First-principles data

Crystal & Space group & System & measured & Functional & Volume [Å³/atom] \\
\hline
LiO & P42/mnm & -0.8% uniaxial strain along [100] & unstrained LiO (P63/mmc): volume 8.47 Å³/atom (diffraction) & AM05 & 10.0 \\
cubic Fe$_{3}$PdC & #221 & - & - & rVV10 & 11.5 \\
orthorhombic TaSi$_{2}$ (tantalum disilicide) & #63 & - & TaSi2 (P6422): volume 14.47 Å³/atom (diffraction) & OFR2 & 14.9 \\
ScRhNiCu & F-43m & - & - & mBEEF & 13.8 \\
CaAg3Si2 & Cmmm & - & - & DFT-PBEsol & 18.2 \\
monoclinic Pt$_{3}$Se$_{4}$TeS & #8 & - & - & r2SCAN+D3(BJ) & 21.1 \\
tetragonal CdSb$_{2}$ & #98 & -0.75% biaxial strain in the (110) plane & - & SG4 & 29.9 \\
tetragonal CsMg$_{4}$PAs$_{2}$ & #123 & - & - & DFT-PBEsol & 25.7 \\
tetragonal TaNbRu$_{3}$Co$_{3}$ & #99 & - & - & DFT-HSE06 & 13.0 \\
trigonal HgAlSCl & #156 & - & - & HSE06+D3 & 27.5 \\
tetragonal ScZrCu$_{2}$ & #99 & - & - & DFT-HSE06 & 17.5 \\
L12 VPt$_{3}$ & - & -3% uniaxial strain along [001] & unstrained VPt3 (Pm-3m): volume 14.59 Å³/atom (diffraction) & GAM & 15.1 \\
Mg2Zn2SeS3 & C2 & - & - & DFT-PBEsol & 21.6 \\
Rh5Ni & P4/mmm & - & - & AM05 & 12.9 \\
tetragonal Mg$_{2}$ZnO$_{3}$ & #139 & at 16 GPa & - & rigid-ion Morse (force field) & 8.7 \\
orthorhombic MoNbNi & #46 & - & - & DFT-r2SCAN & 14.7 \\
orthorhombic Ba$_{2}$HfTiRh$_{2}$P$_{4}$ & #21 & - & - & r2SCAN+SOC & 21.5 \\
tetragonal SiGe & #115 & +1% uniaxial strain along [100] & - & DFT-PBEsol & 21.4 \\
tetragonal BaGa$_{2}$O$_{4}$ (barium gallate) & #88 & - & - & SevenNet-l3i5 (machine-learned potential) & 14.6 \\
cubic NaYRuH$_{6}$ & #216 & -1.6% biaxial strain in the (111) plane & - & vdW-DF3-opt2 & 9.2 \\
orthorhombic GaAl$_{3}$Sb$_{4}$ & #25 & - & - & DFT-HSE06 & 29.3 \\
rhombohedral HfSn$_{2}$Se$_{6}$ & #148 & +3.6% uniaxial strain along [11-20] & - & rVV10 & 27.2 \\
rhombohedral AlBN$_{2}$ & #160 & -0.75% uniaxial strain along [0001] & - & DFT-r2SCAN & 8.1 \\
Mn2PdGe & P4/mmm & - & - & MS-B86bl & 14.7 \\